Simulation summary

Nb5HfC5 (space group Cm, no. 8)
functional: DFT-PBE
N(E) within ~0.4 eV of EF: 0.288 states/eV per atom

Nb2ZrHfN4 (space group P2/m, no. 10)
functional: DFT-PBEsol
lattice parameter along the a axis: 5.438 Å
cell parameter along the b axis: 3.151 Å
lattice constant c: 5.454 Å
ρ: 9.646 g/cm3
mean NN distance: 2.216 Å
cell angle beta (conventional cell): 109.6 degrees

C (space group R-3m, no. 166), biaxial ε∥ = +0.8%, (0001) plane
functional: rev-vdW-DF2
softest optical mode frequency at q = 0 (negative if unstable): 17.12 cm⁻¹

A15 PbNb3 (space group Pm-3n, no. 223)
functional: PET-MAD-S 1.6 (machine-learned potential)
volume per atom: 19.3 Å^3/atom
measured: volume = 18.30 Å³/atom (diffraction)

AgCoGe2 (space group Pmn21, no. 31), external pressure of 1.5 GPa
functional: DFT-PBEsol
N(E) within ~0.2 eV of EF: 0.393 states/eV per atom

YSc2N3 (space group I4/mmm), +0.8% biaxial strain in the (001) plane
functional: DFT-PBEsol
softest optical mode frequency at q = 0 (negative if unstable): 140.6 cm⁻¹

TiMo2HfO8 (space group P2/m, no. 10), under uniaxial strain of +1.5% in the [001] direction, other dimensions fixed
functional: hybrid DFT (HSE06)
magnetic moment per atom: 0.33 μ_B/atom

NbTaAg2O6 (space group R3, no. 146), (0001) biaxial strain, ε∥ = +4.5%, ε⊥ = 0
functional: optB86b-vdW
electron effective mass m*: 0.65 m_0